According to rSCAN, Sn6AgCuAu4 [P3m1] (remark: doubtful: it includes the strain energy of another functional's geometry) has a formation energy of -0.1 eV per atom.
At the r²SCAN level, TiZrLaKO6 [I-4] (-1.5% biaxial strain in the (001) plane) shows a volume of 13 Å³ per atom.
According to PBE+D3(BJ), MoWS3Se [Cm] (+3% biaxial strain in the (100) plane, other dimensions held) has a mean electron effective mass of 0.51 electron masses.
According to WC, ordered Ta1.5Nb1.5Sb [Pmm2] (remark: doubtful) has a density of states within about 0.2 eV of the Fermi level of 0.429 states/eV per atom.
According to PET-MAD-S 1.6 (machine-learned potential), Ge5Si9 [R3m] (+0.75% uniaxial strain along [0001]) has a volume of 21 Å³ per atom.
According to GGA-PBE, Co4Cr7TaAs12 [Pm] has a formation energy of -0.2 eV per atom.
According to PET-MAD-S 1.6 (machine-learned potential), Mo5HfCN5 [P3m1] (-0.75% biaxial strain in the (0001) plane) has a volume of 10 Å³ per atom.
At the MACE-MPA-0 (machine-learned potential) level, ordered Mo0.75W0.25Si2 [Immm] shows a shear modulus (Hill average) of 181.6 GPa and a Young's modulus (Hill average) of 442.6 GPa.
At the r²SCAN level, NiAs-type MnSb [P6_3/mmc] shows a density of states within about 0.2 eV of the Fermi level of 0.407 states/eV per atom, a spin polarisation near the Fermi level of 5.89 % and a largest spin moment on one atom of 3.660 μB. Experimentally, it has an ordered moment of 3.3 μB (NiAs type, powder, for Mn, 293 K, magnetic form factor extrapolated to zero scattering vector, neutron diffraction).
At the PET-OMAD-S (machine-learned potential) level, V3Nb2Ta2N7 [C2/m] shows a formation energy of -1.2 eV per atom.
At the GGA-PBE level, In5PAs2Sb2 [R3m] (+1.5% biaxial strain in the (0001) plane) shows an energy relative to the unstrained cell of 3.952 meV/atom and a mean in-plane stress, positive in tension of 1.308 GPa.
At the GGA-PBEsol level, AlGaSc2S5O [Cm] (remark: doubtful) shows a hole mass (harmonic mean over directions) of 0.484 m_e.
At the PET-OMAD-S (machine-learned potential) level, ordered Sc0.5Al0.5N [C2/m] shows a volume of 10 Å³ per atom.
At the r2SCAN+rVV10 level, NbTa2TiC4 [P2/m] (+1.5% biaxial strain in the (001) plane) shows a density of states within about 0.2 eV of the Fermi level of 0.336 states/eV per atom.
At the PBE+D3(BJ) level, InGaSSe [P3m1] (-3% biaxial strain in the (0001) plane) shows a volume of 24 Å³ per atom.
According to LDA, Zn3LuPAs2 [P-6m2] (+0.5% uniaxial strain along [0001]) has a lattice constant a of 4.322 Å, a lattice constant c of 10.26 Å, a density of 5.519 g/cm³, a mean distance to the nearest neighbour of 2.361 Å, a shortest distance from Lu to its first shell of neighbours of 2.495 Å and a longest distance from Lu to its first shell of neighbours of 2.495 Å.
At the optB88-vdW level, CdI2-type MgI2 (+0.8% biaxial strain in the (0001) plane) shows an energy relative to the unstrained cell of 0.830 meV/atom and a mean in-plane stress, positive in tension of 0.463 GPa.
At the GGA-PBEsol level, In2GaN3 [Pm] shows a lattice constant a of 5.925 Å, a lattice constant b of 3.399 Å, a lattice constant c of 8.364 Å, a density of 6.730 g/cm³, a mean distance to the nearest neighbour of 2.034 Å and a β of the conventional cell of 90.36 °.
At the r²SCAN level, wolframite InTaO4 [P2/c] (on the lattice of YTaO4) shows a mean distance to the nearest neighbour of 1.982 Å and a mean distance from the In site to its 8 nearest neighbours of 2.425 Å.
At the SCAN level, PbGeSi14 [P-42m] shows a calculated smallest direct gap of 0.210 eV.
At the GGA-PBEsol level, MnFeNi6 [P4/mmm] (at 5 GPa) shows a density of states within about 0.4 eV of the Fermi level of 0.901 states/eV per atom, a spin polarisation near the Fermi level of -17.13 % and a largest spin moment on one atom of 3.113 μB.
According to MACE-MPA-0+D3(BJ) (machine-learned potential), Zn4GeSi3P8 [P-4] has a formation energy of -0.3 eV per atom.
According to LDA, MoBiCrSb3 [Pm] has a net magnetic moment of 0.5 μB per atom.
According to SevenNet-l3i5 (machine-learned potential), NbTa2N3 [P-6] has a lowest optical phonon at the zone centre (negative if imaginary) of 117.1 cm⁻¹.
According to revPBE, CoFe5Mn2 [Amm2] (remark: doubtful: it includes the strain energy of another functional's geometry) has a formation energy of 0.1 eV per atom.
At the GGA-PBEsol level, GaAl3O6 [Cm] shows a lattice constant a of 11.82 Å, a lattice constant b of 3.057 Å, a lattice constant c of 5.294 Å, a density of 4.333 g/cm³, a mean distance to the nearest neighbour of 1.883 Å and a β of the conventional cell of 98.60 °.
At the GGA-PBE level, a sheet of Zr3S5Te shows a mean distance to the nearest neighbour of 2.609 Å, a height between the outermost atoms of 3.339 Å, a lattice constant a of 6.466 Å and a mean distance from the Zr site to its 5 nearest neighbours of 2.571 Å.
At the GGA-PBEsol level, gamma-P3N5 (-3.6% uniaxial strain along [001], other dimensions held) shows an energy relative to the unstrained cell of 7.753 meV/atom and a uniaxial stress, positive in tension of -7.374 GPa.
At the GGA-PBEsol level, a sheet of H2FeO2 (+0.5% biaxial strain in its plane) (remark: without LO-TO splitting) shows a highest zone-center phonon frequency of 3666 cm⁻¹.
At the GGA-PBEsol level, SbO [Pm-3m] (remark: doubtful) shows a density of states within about 0.2 eV of the Fermi level of 0.247 states/eV per atom.
At the GGA-PBEsol level, SnMn3C [Pm-3m] shows a density of states within about 0.2 eV of the Fermi level of 0.752 states/eV per atom, a spin polarisation near the Fermi level of -39.49 % and a largest spin moment on one atom of 1.055 μB. Experiment gives it an ordered moment of 2.3 μB (for Mn, give or take 0.1, the larger of two different Mn moments, at 6 K, by neutron diffraction, on a powder).
At the GGA-PBE level, BiScO3 [P3m1] (on the lattice of LuScO3) shows a mean distance to the nearest neighbour of 2.153 Å and a mean distance from the Bi site to its 7 nearest neighbours of 2.369 Å.